DFT results

- CaMoN2 in P63/mmc, #194: r2SCAN meta-GGA formation energy -1.08 eV per atom
- TeSe7O18 in R3, #146: r2SCAN meta-GGA (remark: doubtful: it includes the strain energy of another functional's geometry) formation energy -0.67 eV per atom
- double perovskite La2FeCoO6 in R-3, #148: HSE06 hybrid DFT (remark: without LO-TO splitting) highest zone-center phonon 713 cm⁻¹
- A15 V3Ir, ε_[001] = +1.5%, uniaxial: DFT (PBEsol) lowest optical phonon at the zone centre (negative if imaginary) 132.9 cm⁻¹
- Rh2NiAl in P4/mmm, #123: DFT (PBEsol) bulk modulus 232 GPa
- Sc3Se2S in Immm, #71, ε_[001] = +1%, uniaxial: r2SCAN meta-GGA density of states within about 0.2 eV of the Fermi level 0.516 states/eV per atom, energy relative to the unstrained cell 0.585 meV/atom, uniaxial stress, positive in tension 1.014 GPa
- Cs2PbZn2Se3S in Cm, #8: r2SCAN+rVV10 hole mass (harmonic mean over directions) 0.992 m_e
- Al3GaO4 in P1, +1.2% uniaxial strain along [001]: DFT (PBEsol) volume 14.9 Å³ per atom
- KCsAl2Si2 in P4mm, #99: PBEsol+D3 density of states within about 0.2 eV of the Fermi level 0.120 states/eV per atom
- SnPbSi in P3m1, #156, at the lattice parameters of SnGeSi: DFT-LDA calculated band gap 0.00 eV
- KAsS2 in P-3m1, #164: PET-OMAD-S+D3(BJ) (machine-learned potential) volume 21.7 Å³ per atom
- BeCu2GeTe2Se2 in C2, #5: HSE06 hybrid DFT formation energy -0.38 eV per atom
- Mg2ZnHgS4 in P-42m: HSE06 hybrid DFT calculated band gap 2.75 eV
- Al2PAsO8 in Cmmm, #65: DFT (PBEsol) bulk modulus 235 GPa
- ScNbGe in P4/nmm: r2SCAN meta-GGA resistivity times mean free path, ρλ (along c) 10.69 10⁻¹⁶ Ω m²
- MgWO4 in I41/a: HSE06 hybrid DFT calculated smallest direct gap 4.585 eV; vs measured: MgWO4 (wolframite, monoclinic, P2/c): band gap = 4.06 eV
- InGa4N5 in I-4m2, #119: r2SCAN+SOC volume 12.1 Å³ per atom
- SnPbGeTe3 in Cc, #9: r2SCAN meta-GGA electron effective mass 0.22 electron masses
- KAg3SnSe4 in P-43m, #215: r2SCAN meta-GGA electron effective mass 0.26 electron masses
- TlSbF4 in C2, #5: HSE06 hybrid DFT calculated band gap 5.47 eV
- WSnS2Se2 in P-3m1, #164: rVV10 bulk modulus 41 GPa
- Na2MgZrSe4 in P2/m, #10, -0.5% (010) biaxial strain: DFT (PBEsol) energy relative to the unstrained cell 0.317 meV/atom, mean in-plane stress, positive in tension -0.453 GPa
- In2Ga2AlP5 in Imm2, #44: MACE-MPA-0+D3(BJ) (machine-learned potential) formation energy -0.34 eV per atom
- HfSi2C3 in Pmm2, #25: mBJ calculated smallest direct gap 1.598 eV